Calculated properties

optB88-vdW gives HfWS₂Se₂ [P3m1] (at 2 GPa) a near-Fermi-level density of states (DOS, window half-width ≈ 0.4 eV) of 0.195 states/eV per atom.
DFT-PBE predicts that Ta₄RuS₈ [P3̄m1] has a near-Fermi-level density of states (DOS, window half-width ≈ 0.4 eV) of 0.495 states/eV per atom.
In the lab, PtFe (P4/mmm) shows an ordered moment of 2.8 μB (for Fe, by neutron diffraction, on a bulk sample). DFT-r2SCAN predicts that fct PtFe has a near-Fermi-level density of states (DOS, window half-width ≈ 0.4 eV) of 0.695 states/eV per atom and a maximum atom-resolved spin moment of 3.250 μB.
DFT-PBEsol predicts that TiPt₆Si₆ [P6/mmm] (at 10 GPa) (remark: doubtful) has a near-Fermi-level density of states (DOS, window half-width ≈ 0.4 eV) of 0.522 states/eV per atom.
DFT (LDA) predicts that ZnCdGeO3 [P4mm] has a near-Fermi-level density of states (DOS, window half-width ≈ 0.4 eV) of 0.192 states/eV per atom.
DFT-PBEsol gives BaSrRu₂O₆ [Pmma] (Pmma order with 33% unlike pairs) a near-Fermi-level density of states (DOS, window half-width ≈ 0.4 eV) of 0.562 states/eV per atom, a spin polarisation near the Fermi level of -9.87 %, a maximum atom-resolved spin moment of 0.854 μB and a configurational energy (Imm2 ordering taken as zero) of -3.988 meV per atom.
PBE+D3(BJ) gives Ta₂N₂PBr [Pc] a near-Fermi-level density of states (DOS, window half-width ≈ 0.4 eV) of 0.382 states/eV per atom.
DFT-r2SCAN predicts that W3ReS4Se4 [P3m1] (at 4 GPa) has a near-Fermi-level density of states (DOS, window half-width ≈ 0.4 eV) of 0.218 states/eV per atom.